First-principles data

According to DFT (PBE), cubic BaTiO3 [Pm-3m] (-2% biaxial strain in the (111) plane) has a strain energy per atom of 12.84 meV per atom and a half-trace of the in-plane stress tensor (compression negative) of -7.835 GPa.
According to PBE+D3(BJ), AlB3N4 [Pmm2] (at 4.5 GPa) has an electron effective mass of 0.65 m_e.
At the r2SCAN meta-GGA level, AuGa₂ [Fm3̄m, #225] shows an elastic stiffness c44 of 26.72 GPa, a VRH Poisson's ratio of 0.399, a polycrystalline longitudinal sound velocity of 3.390 km s⁻¹, a speed of sound (shear waves, polycrystal) of 1.391 km s⁻¹ and a Debye temperature from elastic wave velocities of 175.7 K. When it is measured, the Debye temperature is 140 K (from 197Au recoil-free fraction, Mössbauer recoil-free fraction).
According to rev-vdW-DF2, LuYAl₂O₆ [Fm3̄m, #225] has a mean atomic volume of 10.0 Å³ per atom.
According to r2SCAN+rVV10, GeSn₃O₄ [Cm, #8] (at 2 GPa) has an electron effective mass of 0.32 m_e.
According to rSCAN, SrFe₂P₄O₁₄ [P1̄, #2] (-1.5% biaxial strain in the (001) plane) (remark: not the ground state) has a largest local spin magnetic moment μ_spin of 4.216 μB.
According to DFT (PBEsol), AgCd₂AlTe₄ [Amm2, #38] has a mean atomic volume of 32.1 Å³ per atom.
According to DFT (PBEsol), CuAu-I ordered InGaAs₂ [P4̄m2, #115] has a mass density of 5.465 g/cm³, an average nearest-neighbor distance of 2.514 Å, a length of lattice vector a of 4.148 Å, a lattice constant c of 5.904 Å and a mean bond length between the As site and its 4 nearest neighbours of 2.547 Å.
At the GFN1-xTB (tight binding) level, Ga₃AlN₄ [P4̄3m, #215] (+1% biaxial strain in the (110) plane) shows a strain energy per atom of 1.571 meV per atom and a half-trace of the in-plane stress tensor (compression negative) of 1.928 GPa.
According to MACE-MPA-0 (machine-learned potential), rock-salt AgF [Fm-3m] (-0.5% biaxial strain in the (110) plane) has a mean atomic volume of 16.0 Å³ per atom. Experiment gives unstrained AgF (Fm-3m) a volume of 14.89 Å³/atom (diffraction).
According to r2SCAN meta-GGA, Al₂NP [P3m1, #156] (+2% biaxial strain in the (0001) plane, other dimensions held) has an average nearest-neighbor distance of 2.041 Å, a shortest center-to-vertex distance in the N coordination polyhedron of 1.900 Å and a distance from nitrogen to the furthest atom in its first coordination sphere of 2.097 Å.
At the DFT (PBE) level, ScCu₂InO₄ [P3̄m1, #164] shows a modulus of rigidity (Hill average) of 41.39 GPa, a VRH Young's modulus of 112.1 GPa, an elastic stiffness c11 of 182.6 GPa, an elastic stiffness c12 of 67.54 GPa and an elastic stiffness c13 of 94.72 GPa.
At the r2SCAN+rVV10 level, 1T-PtSe2 [P-3m1] (remark: doubtful: it relaxed to a cell whose proportions differ from the given one's by over 8%) shows a mean atomic volume of 21.3 Å³ per atom. Experiment gives it a volume of 20.18 Å³/atom (diffraction).
At the PBE+D3(BJ) level, ReSSe [P6̄m2, #187] shows a mass density of 9.174 g/cm³, an average nearest-neighbor distance of 2.466 Å, a length of lattice vector a of 3.175 Å and a mean bond length between the Re site and its 6 nearest neighbours of 2.466 Å.
At the r2SCAN meta-GGA level, wurtzite CdTe [P63mc] shows a harmonic mean of the directional hole effective masses of 0.246 m_e. In experiments on CdTe (zincblende, F-43m), the hole mass is 0.63 m_e (300 K).
At the PET-MAD-S 1.6 (machine-learned potential) level, MgCu₂TiTe₄ [I4̄, #82] shows a compression modulus of 50 GPa.
At the SevenNet-0 (machine-learned potential) level, Sr2TiNbO6 [P4/mmm] (-3% uniaxial strain along [100]) shows a strain energy per atom of 10.29 meV per atom and a σ (uniaxial, tension positive) of -8.766 GPa.
According to DFT (PBEsol), a free-standing 2D crystal of molybdic oxide has a calculated lowest direct bandgap of 2.533 eV.
At the DFT-LDA level, a free-standing 2D crystal of ZnSn₂O₃ shows a harmonic mean of the directional hole effective masses of 3.889 m_e.
At the DFT (PBE) level, Fe₁₃Mn₃ [P4/mmm, #123] shows a calculated E_gap of 0.00 eV.
According to DFT (PBEsol), D022 TiAl3 [I4/mmm] (-3% biaxial strain in the (001) plane) has a strain component in the direction normal to (001) of 1.273 %.
According to DFT (PBE), CdInAlO₄ [Imma, #74] (-1.2% biaxial strain in the (001) plane) has a length of lattice vector a of 6.022 Å, a lattice parameter b of 6.356 Å, a lattice constant c of 9.105 Å, a mass density of 6.064 g/cm³, an average nearest-neighbor distance of 2.024 Å and a shortest center-to-vertex distance in the O coordination polyhedron of 1.948 Å.
At the DFT (PBE) level, Pt₃PdGeSi₃ [Pm, #6] (-1.2% uniaxial strain along [010]) shows a D(E) averaged from about 0.2 eV below to about 0.2 eV above EF of 0.241 states/eV per atom.
At the DFT (PBE) level, TaW2 [Fmmm] (+0.75% biaxial strain in the (001) plane) shows a mean atomic volume of 16.8 Å³ per atom.
According to SevenNet-0 (machine-learned potential), Cu₂FeSiTe₄ [Fmm2, #42] (-0.8% biaxial strain in the (001) plane) has a strain energy per atom of 0.415 meV per atom and a half-trace of the in-plane stress tensor (compression negative) of -0.315 GPa.
At the PET-OMAD-S (machine-learned potential) level, Ba₂HfPbO₆ [P4/mmm, #123] (+1.5% biaxial strain in the (001) plane) shows a strain energy per atom of 6.017 meV per atom and a half-trace of the in-plane stress tensor (compression negative) of 4.156 GPa.
At the rev-vdW-DF2 level, GeBiSbS₄ [R3m, #160] (+2% biaxial strain in the (0001) plane) shows a mean atomic volume of 24.2 Å³ per atom.
At the PET-MAD-S 1.6+D3(BJ) (machine-learned potential) level, InGaS₂ [P6̄m2, #187] (at 0.5 GPa) shows a mean atomic volume of 23.5 Å³ per atom.
At the DFT-LDA level, RbO [Immm, #71] shows a lowest zone-center optical phonon frequency (negative if imaginary) of 100.7 cm^-1.
According to DFT (PBEsol), GeSi₇ [Amm2, #38] (-1% biaxial strain in the (100) plane) has a distance from silicon to the furthest atom in its first coordination sphere of 2.381 Å.
At the SevenNet-0 (machine-learned potential) level, HfZr₂N₃ [I4/mmm, #139] shows a modulus of rigidity (Hill average) of 99.36 GPa, a VRH Young's modulus of 265.2 GPa, an elastic stiffness c11 of 392.0 GPa, an elastic stiffness c12 of 242.9 GPa, an elastic stiffness c13 of 166.6 GPa and an elastic stiffness c33 of 465.2 GPa.
According to r2SCAN+rVV10, Cd₃SeTe₂ [Imm2, #44] (-0.75% biaxial strain in the (010) plane) has a mean atomic volume of 32.3 Å³ per atom.